DFT results

BCoFeMn (space group F-43m, no. 216) was studied in r2SCAN, where its volume equals 9.5 Å³/atom.

Within r2SCAN, AgBiCdSe3 (space group Cmcm) is found to have a volume of 24.5 Å³/atom.

Within r2SCAN+rVV10, β-Fe2O(PO4) (space group I41/amd) is found to have a volume of 11.1 Å³/atom. When Fe2O(PO4) (I41/amd) is measured, the volume is 11.08 Å³/atom (293 K, diffraction).

Fe2Si3Ta3 (space group Cmcm, no. 63) (NSP calculation) was studied in r2SCAN, where its volume equals 13.7 Å³/atom.